Q: What does SevenNet-l3i5 (machine-learned potential) give for Ge3 Si2 Sn1 (space group Imm2) (-2% uniaxial strain along [010]) (remark: without LO-TO splitting)?
A: The maximum zone-center phonon frequency (no LO-TO splitting) is 351 cm^-1.

Task: estimate the GFN1-xTB (tight binding) result for 2H-WSe₂ (-2.25% biaxial strain in the (0001) plane) (remark: without LO-TO splitting).
Answer: maximum zone-center phonon frequency (no LO-TO splitting) 318 cm^-1
Measurements on unstrained WSe2 (P63/mmc) find a highest zone-centre phonon of 310 cm⁻¹ (resonant Raman scattering).

Q: What does optB88-vdW give for O3 Os1 (space group Pm3̄m) (remark: without LO-TO splitting)?
A: The maximum zone-center phonon frequency (no LO-TO splitting) is 758 cm^-1.

Task: estimate the rVV10 result for Ge1 In1 S7 Sb3 (space group P3m1) (remark: without LO-TO splitting).
Answer: maximum zone-center phonon frequency (no LO-TO splitting) 273 cm^-1